## MgZn4S3Se2 (space group I-4m2), on the lattice of CdZn4S3Se2
HSE06 results
theoretical minimum direct band gap: 3.120 eV

## Ni5CoSi3 (space group I-4m2, No. 119), on the lattice of CoPt5Si3
PET-OMat-S (machine-learned potential) results
K0: 55 GPa

## AuK3Cs2O2Te (space group P-4m2, No. 115)
HISS results
remark: doubtful
harmonic average of the effective mass of holes over crystal directions: 1.782 m0

## SnZr4S10 (space group C2/m, No. 12)
rev-vdW-DF2 results
ΔHf: -1.45 eV atom⁻¹

## B7NP6 (space group R3m, No. 160)
PBEsol results
V/N: 10.8 A^3/atom

## Rb3O4F (space group I4/mmm, No. 139)
r²SCAN results
DOS within ~0.2 eV of EF: 1.437 states/eV per atom

## TcRb2CsO4 (space group I-4, No. 82)
PBEsol results
K0: 28 GPa

## GaIn3Te2S2 (space group F222, No. 22), at 6 GPa
PBEsol results
remark: doubtful: the k-mesh, or the interpolation on it, may be too coarse
V/N: 22.7 A^3/atom

## Hf4Fe4Cu2Rh2AlIn3 (space group Fmm2)
HSE06 results
remark: not the ground state
net magnetization: 0.69 μB per atom

## HgZn4Se4Te (space group R3m)
r²SCAN results
density: 6.001 g cm⁻³
mean distance to the closest neighbouring atom: 2.497 Å
length of lattice vector a: 4.116 Å
unit-cell edge length c: 51.25 Å
mean distance between the mercury site and the 4 closest atoms: 2.729 Å

## ordered Sb2S0.5Se2.5 (space group C2/m, No. 12), -3.6% biaxial strain in the (001) plane
HSE06 results
DOS within ~0.2 eV of EF: 0.130 states/eV per atom

## SnCa2SiP4 (space group I-4, No. 82)
SOGGA11 results
remark: doubtful: it relaxed to a cell whose proportions differ from the given one's by over 8%
ΔHf: -0.65 eV atom⁻¹

## V2S3 (space group R-3c, No. 167)
AM05 results
remark: doubtful: the average over energy may be far from the value at the Fermi level itself, and can even change the other way
DOS within ~0.2 eV of EF: 0.607 states/eV per atom

## La2Te2S (space group R-3m)
HSE06+D3 results
conduction-band effective mass: 0.53 m0

## GaCoFe14 (space group Cmmm, No. 65)
r²SCAN results
net magnetization: 2.33 μB per atom

## Ta4BaO6 (space group P4/mmm, No. 123)
r²SCAN results
K0: 220 GPa

## BiGaO3 (space group P4mm)
TASK results
theoretical minimum direct band gap: 4.136 eV

## CaMnO2 (space group P4/mmm), spins up-up-down-down
WC results
DOS within ~0.4 eV of EF: 0.234 states/eV per atom
highest spin magnetic moment among all atomic sites: 2.692 Bohr magnetons
E − E(FM start): -32.77 meV per Mn atom

## Nb4N5 (space group I4/m, No. 87)
PBEsol results
ΔHf: -1.28 eV atom⁻¹

## SmAsSe (space group P4/nmm)
PBEsol results
length of lattice vector a: 3.960 Å
unit-cell edge length c: 8.577 Å
density: 7.512 g cm⁻³
mean distance to the closest neighbouring atom: 2.853 Å
shortest Sm–neighbor distance in the first coordination shell: 2.880 Å
largest Sm–ligand distance in the first coordination shell: 3.144 Å

## CuAu (space group Pm-3m, No. 221)
EAM (force field) results
V/N: 14.2 A^3/atom
experimental value: CuAu (P4/mmm): volume 14.39 Å³/atom (diffraction)

## C7H9NO2Se (space group P1, No. 1)
rVV10 results
remark: doubtful: the cell isn't fully relaxed
theoretical band-gap energy: 3.79 eV

## WBaAs3 (space group C2/m, No. 12)
LDA results
DOS within ~0.2 eV of EF: 0.400 states/eV per atom

## C4H4I2ZnN2 (space group Imma)
rVV10 results
lowest ω_opt(Γ) (< 0 if imaginary): 26.56 1/cm

## Cd6BeTe7 (space group R3, No. 146)
LDA results
remark: doubtful: it includes the strain energy of another functional's geometry
ΔHf: -0.32 eV atom⁻¹

## C12H8AgN5O3 (space group C2, No. 5), at 3 GPa
r2SCAN+rVV10 results
V/N: 9.3 A^3/atom
experimental value: C12H8AgN5O3 (C2) at ambient pressure: volume 11.46 Å³/atom (293 K, diffraction)

## C10H24P2O4 (space group C2/m, No. 12), at 2 GPa
LDA results
conduction-band effective mass: 2.47 m0

## Hf3Se5Te (space group R3)
r2SCAN+D3(BJ) results
conduction-band effective mass: 0.47 m0

## InGaAl8As4Bi6 (space group Pm, No. 6)
PBEsol results
V/N: 28.6 A^3/atom

## CdZn3SnO6 (space group R3m)
SevenNet-l3i5 (machine-learned potential) results
V/N: 13.2 A^3/atom

## Co4Sc5Ge (space group P4/mmm, No. 123), on the lattice of Sc5Co4Sn
HSE06 results
remark: doubtful: it relaxed to a cell whose proportions differ from the given one's by over 8%
theoretical band-gap energy: 0.00 eV

## MnAgNaTe2 (space group Cm, No. 8)
r²SCAN results
length of lattice vector a: 7.874 Å
lattice parameter b: 4.551 Å
unit-cell edge length c: 7.697 Å
density: 5.309 g cm⁻³
mean distance to the closest neighbouring atom: 2.853 Å
lattice angle β of the conventional cell: 90.00 °